First-principles data

beta-B3Si by DFT-PBEsol -> computed largest spacing between adjacent energy levels near the Fermi level 1.327 eV, computed highest occupied to lowest unoccupied eigenvalue gap 1.327 eV [lab value: band gap = 2.0 eV (diffuse reflectance)]
Al2ZnSeTe3 in P1, triclinic, neutral Se_{Al} (site 1 of 2), periodic cell with 35 atoms by HISS (remark: doubtful) -> computed largest spacing between adjacent energy levels near the Fermi level 0.898 eV